crystal, symmetry, system, lab value, theory, cell volume per atom [A^3/atom]
L21 ScCu₂In, -, -, volume = 16.09 Å³/atom (diffraction), r2SCAN, 16.1
In1 Li2 Sc1, Fm3̄m, -, -, PBEsol, 17.5
O1 P1 S3 Tl3, R3m, -, -, r²SCAN+rVV10, 23.6
C2 N7 Na5, Cm, -, -, r²SCAN+rVV10, 13.5
KBaScF6, Imm2, -, -, r2SCAN, 15.7
silver orthophosphate, P4̄3n, -, volume = 13.68 Å³/atom (diffraction), r2SCAN, 13.6
Hg5 O1, R3̄m, nonmagnetic calculation, -, r²SCAN+rVV10, 21.2
I2 O5 Sc2 Sr3, Cmmm, -, -, r²SCAN+rVV10, 20.4
Cr1 H1 Na1 O5 Zn1, P2₁2₁2₁, -, -, r²SCAN+rVV10, 11.1
In1 O8 P2 Ta1, C2/c, -, -, r2SCAN, 16.9
Al1 C6 Si1 Sr2, P6̄m2, -, -, PBEsol, 15.1
4H-lead(II) iodide, -, -, volume = 41.84 Å³/atom (diffraction), optB86b-vdW, 42.3
Au1 Cs1 Ni3 S2, R3̄m, -, -, r2SCAN, 23.4
Cl4 Na3 Tl1, Pm3̄m, -, -, r2SCAN, 26.4
SrCaNH, F-43m, -, -, r2SCAN, 17.8
Cu1 Na1 S3 Zr1, Cmcm, -, -, r2SCAN, 19.6